Computed values

triclinic ordered InGa0.5Al1.5PN2 [P1], ε_biax = +3.6% in the (001) plane
functional: rev-vdW-DF2
conduction-band effective mass: 0.12 m_e

monoclinic Ta4Ti3C7 [Cm]
functional: SevenNet-0 (machine-learned potential)
remark: without LO-TO splitting
maximum zone-center phonon frequency (no LO-TO splitting): 601 cm-1

monoclinic SbIn [C2/m]
functional: PET-OMAD-S (machine-learned potential)
Hill shear modulus: 10.61 GPa
E_VRH: 29.66 GPa
Poisson's ratio (Voigt–Reuss–Hill average): 0.398
longitudinal wave velocity of the polycrystalline aggregate: 2.891 km/s
shear sound speed (polycrystalline): 1.189 km/s
Θ_D (elastic): 134.9 K
expt.: SbIn (F-43m): shear modulus 22.1 GPa (isotropic average of measured elastic constants), Poisson's ratio 0.298 (isotropic average of measured elastic constants), longitudinal speed of sound 3.7 km/s, transverse speed of sound 1.91 km/s (293 K), Debye temperature 205 K (from elastic constants, ultrasonic elastic constants at low temperature); SbIn (zincblende, F-43m): Young's modulus 61.9 GPa (isotropic polycrystal average)

RhCo2Ni [P4/mmm]
functional: r2SCAN meta-GGA
DOS near E_F (about ±0.2 eV): 0.856 states/eV per atom
Fermi-surface average of v_F: 3.655 10⁵ m/s
spin polarisation in the vicinity of the Fermi level: -58.11 %
largest on-site spin moment: 2.029 μ_B

tetragonal NbAl2 [I4/mmm]
functional: PET-OMat-S (machine-learned potential)
formation energy per atom: -0.1 eV/atom

cubic HgSb3 [Pm-3m], using the HgBi3 cell parameters
functional: MACE-MPA-0 (machine-learned potential)
minimum optical phonon frequency ω_min at the Γ point (imaginary modes negative): -106.0 cm-1

tetragonal W2PtAl5 [P4/mmm]
functional: MACE-MPA-0 (machine-learned potential)
volume: 15 Å3/atom

cubic chromium nitride
functional: DFT (PBEsol)
remark: not the ground state; without LO-TO splitting
maximum zone-center phonon frequency (no LO-TO splitting): 275 cm-1
expt.: CrN (Fm-3m): highest zone-centre phonon 403 cm⁻¹ (film, 300 K, far-infrared ellipsometry)

monoclinic TiPtS4 [P2/m]
functional: DFT (PBE)
remark: doubtful: the gap is so narrow that the bands may be inverted
conduction-band effective mass: 0.41 m_e

bromellite (beryllium oxide)
functional: DFT (PBEsol)
ρ_calc: 3.014 g/cm3
mean nearest-neighbour distance: 1.646 Å
a-axis lattice constant: 2.696 Å
lattice constant c: 4.378 Å
mean bond length between the O site and its 4 nearest neighbours: 1.648 Å
expt.: density 3.01 g/cm³ (α), a = 2.68, c = 4.35 Å (room temperature or extrapolated to static limit)

trigonal HfTiNbN3 [P3m1]
functional: PET-OMAD-S (machine-learned potential)
Hill shear modulus: 142.2 GPa
E_VRH: 364.0 GPa
elastic tensor component C11: 444.8 GPa
elastic tensor component C12: 149.2 GPa
elastic tensor component C13: 222.9 GPa
elastic tensor component C33: 402.3 GPa

CuSn4AuBi4 [C2]
functional: DFT (PBE)
volume: 28 Å3/atom

cubic Hf2Cu [Fd-3m]
functional: SevenNet-l3i5 (machine-learned potential)
volume: 22 Å3/atom
expt.: Hf2Cu (I4/mmm): volume 18.64 Å³/atom (diffraction)

rhombohedral ordered MgSn0.5Ge0.5O3 [R3]
functional: PBE+D3(BJ)
hole effective mass (harmonic mean over directions): 2.124 m_e

Cd4SnSiO8 [I-4], -1.5% uniaxial strain along [001]
functional: DFT (PBE)
energy relative to the unstrained structure: 0.583 meV/atom
uniaxial stress (+ tensile, − compressive): -0.803 GPa

rhombohedral YSc2In2N5 [R3m]
functional: PET-OMat-S (machine-learned potential)
formation energy per atom: -1.0 eV/atom

rhombohedral AlWN2 [R-3m]
functional: PET-MAD-S 1.6 (machine-learned potential)
minimum optical phonon frequency ω_min at the Γ point (imaginary modes negative): 222.6 cm-1

SrPbSnTiO6 [I-4], -0.75% biaxial strain in the (100) plane
functional: DFT (PBE)
calculated minimum direct band gap: 2.889 eV

monoclinic ZrTaWSi6 [P2]
functional: PET-OMAD-S (machine-learned potential)
incompressibility: 169 GPa

inverse perovskite Ba3PbO [Pm-3m], -0.8% biaxial strain in the (001) plane
functional: r²SCAN+D3(BJ)
volume: 32 Å3/atom
expt.: unstrained Ba3PbO (Pm-3m): volume 32.54 Å³/atom (diffraction)

CTi3O8 [P3m1]
functional: RPBE
conduction-band effective mass: 1.33 m_e

layered lithium cobalt oxide [R-3m], +0.5% strain applied along the [0001] axis
functional: PET-OMAD-S (machine-learned potential)
remark: without LO-TO splitting
maximum zone-center phonon frequency (no LO-TO splitting): 594 cm-1
expt.: unstrained LiCoO2 (rhombohedral layered, R-3m): highest zone-centre phonon 595 cm⁻¹ (Raman spectroscopy)

hexagonal WTiS2Te2 [P-6m2]
functional: PBE+D3(BJ)
DOS near E_F (about ±0.2 eV): 0.659 states/eV per atom
spin polarisation in the vicinity of the Fermi level: 30.49 %
largest on-site spin moment: 0.195 μ_B

trigonal CdMn2GeO6 [P-3m1]
functional: optB88-vdW
DOS near E_F (about ±0.2 eV): 0.369 states/eV per atom
spin polarisation in the vicinity of the Fermi level: -11.54 %
largest on-site spin moment: 3.086 μ_B

monoclinic As2S3 (arsenic trisulfide) [C2/m], using the As2Se3 cell parameters
functional: SevenNet-l3i5+D3(BJ) (machine-learned potential)
minimum optical phonon frequency ω_min at the Γ point (imaginary modes negative): -69.50 cm-1

NiSi2 [Fm-3m], -2% uniaxial strain along [001]
functional: r2SCAN meta-GGA
minimum optical phonon frequency ω_min at the Γ point (imaginary modes negative): 318.7 cm-1

orthorhombic CsCdClI2 [Pmmm], ε_biax = -0.5% in the (010) plane
functional: DFT (PBE)
remark: doubtful
hole effective mass (harmonic mean over directions): 0.610 m_e

Ga2PAs [Cm], -1% biaxial strain in the (100) plane
functional: GFN1-xTB (tight binding)
energy relative to the unstrained structure: 1.916 meV/atom
mean in-plane normal stress in the tension-positive convention: -1.317 GPa

zinc-blende indium arsenide [F-43m], (001)-plane biaxial strain: -2.4%, cell clamped out of plane
functional: r²SCAN+D3(BJ)
energy relative to the unstrained structure: 14.20 meV/atom
mean in-plane normal stress in the tension-positive convention: -3.560 GPa

rhombohedral MgGeN2 (magnesium germanium nitride) [R3m], ε_biax = +1.5% in the (0001) plane
functional: DFT (PBEsol)
remark: without LO-TO splitting
maximum zone-center phonon frequency (no LO-TO splitting): 805 cm-1

cubic Cu (copper) [Fm-3m]
functional: DFT-LDA
elastic tensor component C44: 97.99 GPa
Poisson's ratio (Voigt–Reuss–Hill average): 0.348
longitudinal wave velocity of the polycrystalline aggregate: 5.304 km/s
shear sound speed (polycrystalline): 2.560 km/s
Θ_D (elastic): 385.3 K
expt.: C44 75.39 GPa (single crystal, 300 K), Poisson's ratio 0.346, longitudinal speed of sound 5.01 km/s (298 K), transverse speed of sound 2.33 km/s (annealed), Debye temperature 343 K (low-temperature value)

monoclinic PbSiCSn [Cm], 1.5 GPa
functional: DFT (PBEsol)
remark: doubtful: the cells may differ in a second way, such as a distortion that only some of them made, so their differences needn't come from the stated change
volume: 20 Å3/atom